crystal, symmetry, system, functional, remark, result, measured
Au2CuZn4, R-3m, -, PBEsol, -, formation energy -0.2 eV/atom, -
Ba3CaMg2, P4/mmm, -, AM05, -, formation energy 0.0 eV/atom, -
NbNiGe, F-43m, -, HSE06, doubtful: it includes the strain energy of another functional's geometry, formation energy -0.3 eV/atom, -
3R-WS2, R3m, +3% shear strain between [1-100] and [11-20], rev-vdW-DF2, -, energy relative to the unstrained cell 4.765 meV/atom; shear stress 2.825 GPa, -
Mo4STe7, P3m1, -, BEEF-vdW, doubtful: the gap is so narrow that the bands may be crossed or inverted, calculated smallest direct gap 0.095 eV, -
Li4CuNI2, Immm, -, r2SCAN+rVV10, -, calculated smallest direct gap 1.432 eV, -
Hf2ZrTiO8, Cmm2, -, GLLB-SC, -, calculated smallest direct gap 4.869 eV, -
Al5N2P3, Imm2, -, MS2, doubtful: it includes the strain energy of another functional's geometry, formation energy -0.9 eV/atom, -
Sn3CdO4, Amm2, on the lattice of Sn3ZnO4, r2SCAN+rVV10, -, density of states within about 0.2 eV of the Fermi level 0.033 states/eV per atom, -
NaAg4I5, I4/mmm, -, PBEsol, -, volume 28 Å³/atom, -
Ti3Co2Cu3, P-62m, -, r2SCAN, -, volume 13 Å³/atom, -
WCuAl, Imma, on the lattice of TaCuAl, HISS, -, calculated band gap 0.0 eV, -
TaSi2C3, P3m1, +2% uniaxial strain along [0001], HSEsol, -, lowest optical phonon at the zone centre (negative if imaginary) 58.56 cm⁻¹, -
NaKPdH2, I4mm, -, PET-OMAD-S (machine-learned potential), -, lowest optical phonon at the zone centre (negative if imaginary) 101.2 cm⁻¹, -
MgAgZn, P-6m2, -, WC, -, volume 17 Å³/atom, -
ZrTi2ZnIn2, I4/mmm, -, PBEsol, -, volume 18 Å³/atom, -
Cs2AgNbSe4, Fddd, -, r2SCAN, -, volume 36 Å³/atom, volume 34.89 Å³/atom (diffraction)
RbNa2H3, Immm, -, r2SCAN+D3(BJ), -, static dielectric constant 8, -
VMo, Cmmm, -, LAK, -, volume 15 Å³/atom, -
Sn3S4Se2, C2/m, -, LDA, -, lowest optical phonon at the zone centre (negative if imaginary) 47.32 cm⁻¹, -
Ag3CuCl4, I-42m, +3.6% biaxial strain in the (100) plane, HSE06, -, calculated band gap 2.1 eV, -
YNiAs, P6_3/mmc, -, PBEsol+DMFT, -, largest lasting moment of a d shell in the paramagnet 0.023 μB; largest instantaneous moment of a d shell 0.966 μB; mass enhancement of the quasiparticles 1.083, -
CdZn3Se3Te, R3m, -, optB88-vdW, doubtful: it includes the strain energy of another functional's geometry, formation energy -0.6 eV/atom, -
La2RuRhGe2, P-4m2, -, PBEsol, -, formation energy -0.8 eV/atom, -
YLuTa2O8, C2, -, WC, -, calculated band gap 4.0 eV, -
AgCuHgSnTe4, I-4, -, r2SCAN, -, lowest optical phonon at the zone centre (negative if imaginary) 28.03 cm⁻¹, -
CuRh2Pt, I-4m2, -, HSE06, -, density of states within about 0.2 eV of the Fermi level 0.529 states/eV per atom; mean Fermi velocity 4.711 10⁵ m/s, -
Sc2SeS, R-3m, -, LDA, without LO-TO splitting, highest zone-center phonon 369 cm-1, -
ScAuCo4, F-43m, -, HSE06, "doubtful: the run may have ended in a false, metastable or unconverged electronic or spin state", lowest optical phonon at the zone centre (negative if imaginary) -275.0 cm⁻¹, -
Y3In3ZrTe8, R-3m, -, r2SCAN, -, lattice constant a 8.663 Å; lattice constant c 24.17 Å; density 5.464 g/cm³; mean distance to the nearest neighbour 3.077 Å, -
Pb4S3SeTe4, P3m1, -, HSE06, -, calculated band gap 0.0 eV, -
NaLiTa2S4, P-3m1, -, LDA+SOC, without LO-TO splitting, highest zone-center phonon 438 cm-1, -